{"formula": "B6P (0001)", "sg": "R-3m, no. 166", "case": "7.9 Å film", "xc": "HSE06", "calculated min. direct gap [eV]": 2.286}
{"formula": "rutile SnO2", "xc": "r2SCAN", "calculated min. direct gap [eV]": 1.733, "lab value": "band gap = 3.5 eV (rutile)"}
{"formula": "Bi3SbTe6", "sg": "Pm, no. 6", "xc": "PBEsol+D3(BJ)", "calculated min. direct gap [eV]": 0.174}
{"formula": "GaInO3", "sg": "R3c", "case": "(11-20) surface, 10.5 Å film", "xc": "HSE06@PBE", "calculated min. direct gap [eV]": 2.919, "lab value": "bulk GaInO3 (β-Ga2O3 type, C2/m): band gap = 3.3 eV (approximate)"}
{"formula": "Sn2S3Se", "sg": "Pmc2_1, no. 26", "xc": "LDA (VWN)", "calculated min. direct gap [eV]": 0.688}
{"formula": "2H-WSSe", "sg": "P63mc", "xc": "revTPSS", "calculated min. direct gap [eV]": 1.712, "lab value": "WSSe (alloy, P63/mmc): optical gap = 1.77 eV (1 layer, micro-photoluminescence peak)"}
{"formula": "MgZnSe2", "sg": "R3m", "case": "(11-20) surface, 6.1 Å film", "xc": "HSE06@PBE", "calculated min. direct gap [eV]": 3.320}
{"formula": "In3GaTe2Se2", "sg": "C2, no. 5", "xc": "HSE06", "calculated min. direct gap [eV]": 0.720}
{"formula": "Al2CTe", "sg": "R3m", "case": "(11-20) surface, 10.8 Å film", "xc": "PBE0", "calculated min. direct gap [eV]": 1.939}
{"formula": "AlTaO4 (010)", "sg": "Pbcn, no. 60", "case": "11.4 Å film", "xc": "PBE", "calculated min. direct gap [eV]": 3.462}
{"formula": "LaScAl2O6 (100)", "sg": "Imm2, no. 44", "case": "5.3 Å film", "xc": "r2SCAN", "remark": "doubtful: the cells may differ in a second way, such as a distortion that only some of them made, so their differences needn't come from the stated change", "calculated min. direct gap [eV]": 3.693}
{"formula": "cubic ZnS", "xc": "PBE0@PBE", "calculated min. direct gap [eV]": 4.150, "lab value": "band gap = 3.6 eV (β, 0 K)"}
{"formula": "InAlP2", "sg": "P-4m2", "case": "(100) surface, 6.0 Å film", "xc": "optB86b-vdW", "calculated min. direct gap [eV]": 0.770, "lab value": "Al0.5In0.5P (alloy, F-43m): smallest direct gap = 2.61 eV (film, 6e+17 carriers per cm³, p-type cladding layer in laser structure, photoreflectance)"}
{"formula": "tetragonal SnF2 (001)", "case": "10.2 Å film", "xc": "PBEsol", "calculated min. direct gap [eV]": 2.821}
{"formula": "MgO (001)", "case": "12.6 Å film", "xc": "rSCAN", "calculated min. direct gap [eV]": 4.292, "lab value": "bulk MgO (Fm-3m): band gap = 7.7 eV (approximate)"}
{"formula": "chernovite (YAsO4)", "xc": "HSE06@PBE", "calculated min. direct gap [eV]": 6.013}
{"formula": "CaMgC4 (010)", "sg": "Cm, no. 8", "case": "5.5 Å film", "xc": "HSE06@PBE", "calculated min. direct gap [eV]": 3.678}
{"formula": "ZrNBr", "sg": "Pmmn", "case": "sheet, 1 layer", "xc": "r2SCAN+D3(BJ)", "calculated min. direct gap [eV]": 2.252}
{"formula": "Tl2O", "sg": "R-3m, no. 166", "case": "two-dimensional structure, 1 layer", "xc": "rev-vdW-DF2", "calculated min. direct gap [eV]": 0.996}
{"formula": "β-Si3N4", "sg": "P63/m", "xc": "HSE06", "calculated min. direct gap [eV]": 6.003, "lab value": "Si3N4 (Fd-3m): band gap = 5.05 eV"}
{"formula": "TaPO5", "sg": "P4/nmm, no. 129", "xc": "PBEsol", "calculated min. direct gap [eV]": 4.140}
{"formula": "InGaSe2", "sg": "P3m1, no. 156", "xc": "HSE06", "calculated min. direct gap [eV]": 1.153}
{"formula": "Cd3SeTe2", "sg": "Imm2, no. 44", "xc": "r2SCAN", "calculated min. direct gap [eV]": 0.982}
{"formula": "Janus SnSSe", "sg": "P3m1", "case": "sheet, 1 layer", "xc": "PBE0@PBE", "calculated min. direct gap [eV]": 2.821}
{"formula": "zinc-blende GaSb", "sg": "F-43m", "case": "(110) surface, 11.0 Å film", "xc": "revPBE", "calculated min. direct gap [eV]": 0.749, "lab value": "bulk GaSb (sphalerite, F-43m): band gap = 0.68 eV (298 K)"}
{"formula": "CdZn4Se5", "sg": "I-4m2", "case": "(100) surface, 4.1 Å film", "xc": "PBE", "calculated min. direct gap [eV]": 2.112, "lab value": "Cd0.2Zn0.8Se (alloy, zincblende, F-43m): band gap = 2.37 eV (film, 300 K, spectroscopic ellipsometry)"}
{"formula": "Te (0001)", "sg": "P3_121, no. 152", "case": "6.0 Å film", "xc": "r2SCAN+D3(BJ)", "calculated min. direct gap [eV]": 0.982, "lab value": "bulk Te (P3121): band gap = 0.33 eV"}
{"formula": "InSc2BN4 (010)", "sg": "Cm, no. 8", "case": "3.4 Å film", "xc": "HSEsol", "remark": "doubtful: the cells may differ in a second way, such as a distortion that only some of them made, so their differences needn't come from the stated change", "calculated min. direct gap [eV]": 2.955}
{"formula": "Si2GeSn (11-20)", "sg": "R3m, no. 160", "case": "8.2 Å film, hydrogen-capped", "xc": "HSE06", "calculated min. direct gap [eV]": 1.759}
{"formula": "Al2PAs", "sg": "R3m", "case": "(11-20) surface, 15.8 Å film", "xc": "HSE06@PBE", "calculated min. direct gap [eV]": 2.224}
{"formula": "BiSbTe3", "sg": "P2_1/m, no. 11", "case": "two-dimensional structure, 2 layers", "xc": "HSE06@PBE", "calculated min. direct gap [eV]": 0.734}
{"formula": "Hf4ZrS10", "sg": "C2/m, no. 12", "case": "two-dimensional structure, 1 layer", "xc": "PBE+D3(BJ)", "calculated min. direct gap [eV]": 1.165}